Calculated properties

Calculations on ZnWO4 (I41/a) with rVV10 yield a volume of 11.7 Å³/atom. As measured, ZnWO4 (P2/c) has a volume of 11.03 Å³/atom (diffraction).
Calculations on NaCl-type SrO (-1.2% equibiaxial strain in (110)) with HSE06 yield a calculated E_gap of 4.72 eV. Experiment gives unstrained SrO (Fm-3m) a band gap of 5.8 eV.
With HSE06, we obtain for Ga2Al2N3Sb (Cmm2, No. 35) (remark: without LO-TO splitting) a maximum zone-center phonon frequency (no LO-TO splitting) of 541 1/cm.
With r²SCAN, we obtain for NaLiZnO2 (P3m1, No. 156) a calculated E_gap of 2.33 eV.
Calculations on Ag2NiAl3 (P4/mmm, No. 123) with HSE12s yield a bulk modulus K of 103 GPa.
With GGA-PBEsol, we obtain for ordered MgS0.8Te0.2 (I-4, No. 82) an elastic modulus C44 of 24.83 GPa, a maximum zone-centre vibrational frequency of the computational cell of 336.4 1/cm, a Poisson's ratio (Voigt–Reuss–Hill average) of 0.358, a longitudinal sound velocity v_l (polycrystalline) of 5.372 km s⁻¹, an aggregate shear-wave velocity V_S of 2.525 km s⁻¹ and an elastic Debye temperature θ_D of 291.9 K.
Calculations on Zr2TiSn (P4/mmm, No. 123) with HSE06 yield a DOS near E_F (about ±0.2 eV) of 0.737 states/eV per atom and an average Fermi velocity of 3.151 10⁵ m/s.
With Stillinger-Weber (force field), we obtain for ordered HgSe0.25Te0.75 (I-42m, No. 121) a lowest zone-center optical phonon frequency (negative if imaginary) of 54.61 1/cm.
Calculations on BaCdIn3 (I-4m2, No. 119) (+2% [100] uniaxial strain) with GGA-PBEsol yield a lowest zone-center optical phonon frequency (negative if imaginary) of 23.87 1/cm.
With r2SCAN+SOC, we obtain for Ba2Tl2O5 (Ima2) (-2.4% biaxial strain in the (001) plane) a volume of 17.8 Å³/atom. In the lab, unstrained Ba2Tl2O5 (Pnma) shows a volume of 18.17 Å³/atom (diffraction).
Calculations on LiTaTe2 (P63/mmc, No. 194) with GGA-PBEsol yield a lowest zone-center optical phonon frequency (negative if imaginary) of 31.39 1/cm.
Calculations on Cd6Hg2Se5Te3 (P3m1, No. 156) with GGA-PBEsol (remark: without LO-TO splitting) yield a maximum zone-center phonon frequency (no LO-TO splitting) of 187 1/cm.
Calculations on Na3O4F (I4/mmm) with HSE06 yield a calculated E_gap of 0.00 eV.
Calculations on CaFe2I6 (C2/m) with r2SCAN+rVV10 yield a lowest zone-center optical phonon frequency (negative if imaginary) of 37.82 1/cm.
Calculations on Ba3CaFe2Se9 (P3m1, No. 156) with HISS (remark: not the ground state) yield a calculated E_gap of 0.00 eV.
With GGA-PBEsol, we obtain for ordered Sn0.1Ge0.3Si0.6 (I-4m2, No. 119) (-1% [110] uniaxial strain) a strain energy per atom of 0.696 meV/atom and a uniaxial stress (+ tensile, − compressive) of -1.003 GPa.
With SevenNet-l3i5+D3(BJ) (machine-learned potential), we obtain for AcCuTeO6 (P312) a volume of 13.5 Å³/atom.
With GGA-PBEsol, we obtain for BeZnGe2As4 (I-4) (-1% uniaxial strain along [110]) a lowest zone-center optical phonon frequency (negative if imaginary) of 80.32 1/cm.
With HSE06, we obtain for CsAuMgTe2 (Cmme, No. 67) (+3% equibiaxial strain in (010)) a maximum distance from Te to its first-shell neighbors of 2.841 angstrom and an out-of-plane strain ε_⊥ for the (010) orientation of -2.246 %.
With HSE06, we obtain for Y3PdCu2 (P4/mmm, No. 123) a formation energy per atom of -0.51 eV per atom.
Calculations on RbBrF2 (R-3m, No. 166) ((0001) biaxial strain, ε_∥ = -2.25%, ε_⊥ = 0) with HSE06 yield a calculated E_gap of 4.59 eV.
Calculations on InBiS2 (R3m, No. 160) with HSE06 yield a conduction-band effective mass of 0.38 m_0.
With r²SCAN, we obtain for Ag2Al2SSe3 (C2, No. 5) (+2.4% [100] uniaxial strain) a maximum distance from S to its first-shell neighbors of 2.547 angstrom and a mean lateral strain ε_lat of -0.892 %.
Calculations on NbZrAg (I4mm) (on the lattice of HfZrAg) with optPBE-vdW yield a DOS near E_F (about ±0.2 eV) of 1.515 states/eV per atom and an average Fermi velocity of 2.369 10⁵ m/s.
Calculations on NbIrCo (P63/mmc) (at 4 GPa) with r²SCAN yield a DOS near E_F (about ±0.2 eV) of 0.726 states/eV per atom.
With PET-MAD-S 1.6 (machine-learned potential), we obtain for TiV2Si2 (P4/mbm, No. 127) (remark: without LO-TO splitting) a maximum zone-center phonon frequency (no LO-TO splitting) of 515 1/cm.
With GGA-PBEsol, we obtain for Pb2ZnSeS2 (C2/c, No. 15) a mean distance between the zinc site and the 6 closest atoms of 2.681 angstrom.
With PET-MAD-S 1.6 (machine-learned potential), we obtain for Mg3Cd2HgS6 (P3m1) a lowest zone-center optical phonon frequency (negative if imaginary) of 25.12 1/cm, an isotropic average of the lattice thermal conductivity tensor at 300 K of 5.021 W/m·K, a lattice thermal conductivity perpendicular to the c axis at 300 K of 6.807 W/m·K, a lattice thermal conductivity in the c direction at 300 K of 1.451 W/m·K and an isotopically pure lattice thermal conductivity κ_pure at 300 K, averaged over x, y and z of 5.217 W/m·K.
With GGA-PBEsol, we obtain for Ta3Mo2 (R-3m, No. 166) a bulk resistivity at room temperature of 9.4 uOhm cm.
Calculations on Sr2CaAg (P4mm, No. 99) with GGA-PBEsol yield a lowest zone-center optical phonon frequency (negative if imaginary) of 53.84 1/cm, a phonon-limited basal-plane resistivity at 300 K of 22.65 uOhm cm, a c-axis resistivity due to electron-phonon scattering at 300 K of 19.10 uOhm cm, an electron-phonon interaction constant lambda of 0.200 and an electron MFP at 300 K of 11.39 nm.
With HSE06+D3(BJ), we obtain for ordered CuBr1.5Cl0.5 (Pm, No. 6) (constrained to the Ag2Br3Cl lattice) (remark: doubtful) a calculated E_gap of 1.09 eV.
With PET-OMat-S+D3(BJ) (machine-learned potential), we obtain for YScAl2N4 (C2/m, No. 12) ((001) biaxial strain, ε_∥ = +4.5%, ε_⊥ = 0) a strain energy per atom of 58.06 meV/atom and an average in-plane stress (tensile positive) of 17.52 GPa.